We ran HSE06 hybrid DFT on In₂SnSe₅ (space group P1) and found that its lowest optical phonon frequency at Γ (imaginary shown as negative) is 31.50 1/cm.

We ran DFT (PBEsol) on GdSiO (space group C2/m) ([112̄0] axis strained uniaxially by +2%) and found that its magnetic moment per atom is 0.00 μ_B/atom.

We ran PET-OMat-S (machine-learned potential) on ordered Mg₀.₂Hg₀.₈S₀.₆Te₀.₄ (space group I4̄m2) and found that its formation energy per atom is -0.26 eV/atom.

When TiSi₄TaC₆ (space group P3m1) (+1.2% equibiaxial strain in (101̄0)) is calculated with N12 (remark: doubtful: the average over energy may be far from the value at the Fermi level itself, and can even change the other way), the D(E) averaged from about 0.4 eV below to about 0.4 eV above E_F is 0.184 states/eV per atom.

When tetragonal SiS₂ (-0.8% equibiaxial strain in (100)) is calculated with DFT (PBEsol), the E(ε) − E(0) is 0.651 meV per atom and the ⟨σ_∥⟩ (tension positive) is -0.603 GPa.

We ran DFT-LDA on BeMg₃SeTe₃ (space group Cm) and found that its directional harmonic mean hole mass ⟨1/m_h*⟩⁻¹ is 0.439 m_e.

Measurements on NaKSe (Pnma) find a volume of 28.00 Å³/atom (diffraction). When NaKSe (space group F-43m) is calculated with DFT (PBEsol), the V/N is 31.8 Å3/atom.

In the lab, BaIn2O4 (P21/c) at ambient pressure shows a volume of 14.68 Å³/atom (diffraction). We ran r2SCAN meta-GGA on BaIn₂O₄ (space group Fd3̄m) (at 6 GPa) and found that its V/N is 15.4 Å3/atom.